formula	symmetry	case	method	remark	result	expt.
chalcopyrite ZnGeP2	-	(110) biaxial strain, ε = +1%	GGA-PBEsol	doubtful	mean high-frequency relative permittivity 12.45; mean long-wavelength refractive index 3.529	unstrained ZnGeP2 (chalcopyrite, I-42d): electronic permittivity 10.07, refractive index 3.1 (mid-infrared)
wurtzite InP	P63mc	-2.4% biaxial strain in the (11-20) plane	GFN1-xTB (tight binding)	-	cell volume per atom 26 Å3/atom	unstrained InP (F-43m): volume 25.03 Å³/atom (diffraction)
Ta4CuIrAl4	Amm2	-	GGA-PBEsol	without LO-TO splitting	highest phonon wavenumber at q = 0 (without LO–TO splitting) 363 cm^-1	-
Cu2InScO4	P2/m	-	HSE	-	calculated electronic band gap 2.7 eV	-
HgTl2PbCl4	C2/m	-	PET-OMAD-S (machine-learned potential)	-	Hill shear modulus 7.32 GPa; aggregate Young's modulus Y (VRH) 19.48 GPa; Poisson's ratio νH in the Hill approximation 0.330; vL (polycrystal) 2.069 km/s; polycrystalline transverse sound velocity 1.042 km/s; Debye characteristic temperature from elastic data 112.6 K	-
FeIrSi2	P4/mmm	-	GGA-PBEsol	-	Debye characteristic temperature from elastic data 433.5 K	-
Fr2Mn2BrCl5	Amm2	[100] axis strained uniaxially by +2.4%	MVS	not the ground state	calculated electronic band gap 2.9 eV	-
ZrZn2	P63/mmc	-	GGA-PBEsol	-	E_f -0.2 eV/atom	ZrZn2 (Fd-3m): formation enthalpy -148 kJ/mol (298 K)
KLi2As	Pmmn	-	HSE	-	cell volume per atom 23 Å3/atom	-
Ti2WNi	Fm-3m	[001] axis strained uniaxially by +1%	HSEsol+SOC	-	cell volume per atom 14 Å3/atom	-
YBO2S	Cmc21	-	SevenNet-l3i5 (machine-learned potential)	-	K0 58 GPa	-
Al2PSb	C2/m	-	HSE	-	E_f -0.2 eV/atom	-
Hf2Se4IBr3	P1	-	evGW0@r2SCAN	-	calculated electronic band gap 2.8 eV	-
InGa3P2As2	R3m	strained +1.12% in shear between [0001] and [1-100]	DD-r2SCANH	-	calculated electronic band gap 1.1 eV	-
Fr4AuBr3	Cmmm	-	MS0	-	hole effective mass (harmonic mean over directions) 1.735 m₀	-
Y2TeSeF2	C2/m	(010) biaxial strain, ε = -0.5%	GGA-PBEsol	doubtful	mean high-frequency relative permittivity 6.999; mean long-wavelength refractive index 2.646	-
YNi2P2	P-3m1	-	PBEsol+DMFT	-	largest persistent d-electron local moment in the paramagnet 0.074 μ_B; max. instantaneous d moment 1.029 μ_B; quasiparticle mass enhancement 1/Z 1.212	-
CdB2SiO6	R-3	-	r²SCAN	-	cell volume per atom 9 Å3/atom	-
Y3Fe2Cd	P4/mmm	on the lattice of Y3Fe2Zn	r²SCAN	doubtful: it relaxed to a cell whose proportions differ from the given one's by over 8%	lowest optical-branch frequency at the BZ center (negative for an imaginary mode) 55.19 cm^-1	-
KScSe2	R-3m	-	r2SCAN+D3(BJ)-ATM	-	lowest optical-branch frequency at the BZ center (negative for an imaginary mode) 113.5 cm^-1; mean high-frequency relative permittivity 5.832; mean long-wavelength refractive index 2.415; ne − no -0.447	-
Zn5S4Se	Imm2	-	r2SCAN+rVV10	-	calculated electronic band gap 2.3 eV	-
Cr3Si-type Nb3Rh	-	(001) biaxial strain, ε = -0.75%	HSE	-	calculated electronic band gap 0.0 eV	unstrained Nb3Rh (Pm-3n): band gap 0 eV (a metal, no gap)
NaRb4NBr2	R-3m	-	MACE-MPA-0 (machine-learned potential)	doubtful: it relaxed to a cell whose proportions differ from the given one's by over 8%; without LO-TO splitting	highest phonon wavenumber at q = 0 (without LO–TO splitting) 271 cm^-1	-
CdPdAu6	I4/mmm	-	r2SCAN+SOC	doubtful	electronic DOS in a window of about ±0.2 eV centered on the Fermi energy 0.299 states/eV per atom	-